DFT results

formula	symmetry	system	functional	remark	net magnetization [μB per atom]	experimental value
SnCoCl2F4	P-1, #2	-	r²SCAN	doubtful: it relaxed to a cell whose proportions differ from the given one's by over 8%	0.38	-
CuFeC5N6O	I4mm, #107	(001) in-plane biaxial strain of +2.4%, no out-of-plane cell relaxation	PBEsol+U	-	0.07	-
Mn-Ga compound MnGa4	Im-3m, #229	under an applied pressure of 2 GPa	HSE06	-	0.00	-
chromium titanium arsenide CrTiAs2	P-3m1, #164	constrained to the CrHfAs2 lattice	r²SCAN	-	0.00	-
calcium manganese phosphide CaMn2P2	I4/mmm, #139	-	PBEsol+SOC	-	0.40	-
ZrCrCN	R3m, #160	-	rVV10	not the ground state	0.60	-
CoBi	P63/mmc	on the lattice of CoSb	PBEsol	-	0.00	-
SnMnAgCuSe4	I-4, #82	-	PBEsol+SOC	-	0.61	-
Ni-Au-In compound Ni2AuIn	P4/mmm, #123	constrained to the Pd2AuIn lattice	r²SCAN-L	-	0.00	-
Mn-Co-Sn compound MnCo2Sn	Fm-3m, #225	under +3.38% shear between [110] and [001]	r²SCAN+rVV10	-	1.30	unstrained MnCo2Sn (Fm-3m): saturation moment per atom 1.27 μB
V-Au compound VAu5	Amm2, #38	-	HSE06	-	0.49	-
Mn-Pt compound MnPt5	Cmmm, #65	-	HSE06	-	0.99	-
Co-Cu-Pd compound CoCuPd8	Cmmm, #65	-	HSE06	-	0.47	-
lithium iron fluoride LiFeF6	P312, #149	-	r²SCAN	-	0.38	-
platinum manganese sulfide PtMnS4	P2/m, #10	-	r²SCAN+rVV10	not the ground state	0.50	-
Co-Pt compound CoPt3	C2/m, #12	(001) biaxial strain, ε = +1.2%	PBEsol+SOC	-	0.69	unstrained Co0.25Pt0.75 (Pm-3m): saturation moment per atom 0.61 μB